Computed values

According to HSE12, PbHf₃O₈ (space group Immm) (-2% biaxial strain in the (001) plane) has a computed smallest direct gap of 3.819 eV.

According to PBEsol+DMFT, Fe₃CrZr₂ (space group R-3m) (remark: not the ground state) has a largest lasting moment of a d shell in the paramagnet of 0.946 μB, a largest instantaneous moment of a d shell of 2.350 μB and a mass enhancement of the quasiparticles of 2.096.

According to M06-SX, PtAgNaF₆ (space group P312) has a computed band gap of 4.46 eV.

According to PET-OMat-S (machine-learned potential), WC-type ZrSe (space group P-6m2) has a lowest optical phonon at the zone centre (negative if imaginary) of 227.0 cm⁻¹.

At the DFT-r2SCAN level, In₅CuY (space group P4/mmm) shows a density of states within about 0.2 eV of the Fermi level of 0.382 states/eV per atom.

At the DFT-PBEsol level, HfGaAl (space group P4/nmm) (remark: without LO-TO splitting) shows a highest zone-center phonon of 336 cm-1.

At the optPBE-vdW level, gallium(III) telluride (space group I4₁md) (+1.5% biaxial strain in the (001) plane) shows a volume of 37.4 Å³/atom.

In experiments on unstrained Se (P3121), the volume is 26.10 Å³/atom (diffraction). At the r2SCAN+D3(BJ) level, trigonal selenium (-2% biaxial strain in the (10-10) plane) shows a volume of 26.9 Å³/atom.

At the DFT-r2SCAN level, GaHf₂N (space group R-3m) shows a density of 11.91 g/cm³, a mean distance to the nearest neighbour of 2.398 Å, a lattice constant a of 3.203 Å, a lattice constant c of 20.75 Å and a mean distance from the Hf site to its 3 nearest neighbours of 2.241 Å.

According to DFT-r2SCAN, HfZnIn₂N₄ (space group Pm) has a mean distance from the Hf site to its 4 nearest neighbours of 2.067 Å.

At the DFT-PBEsol level, PtRaBr₆ (space group R-3m) shows an elastic Debye temperature of 129.7 K.

At the r2SCAN+D3(BJ)-ATM level, beta-tin (space group I4₁/amd) (+2.4% biaxial strain in the (100) plane) shows a density of states within about 0.2 eV of the Fermi level of 0.440 states/eV per atom, a mean Fermi velocity of 13.31 10⁵ m/s, a Drude plasma energy (mean over directions) of 9.044 eV, a resistivity times mean free path, ρλ (mean over directions) of 8.727 10⁻¹⁶ Ω m², an energy relative to the unstrained cell of 5.259 meV/atom and a mean in-plane stress, positive in tension of 1.161 GPa.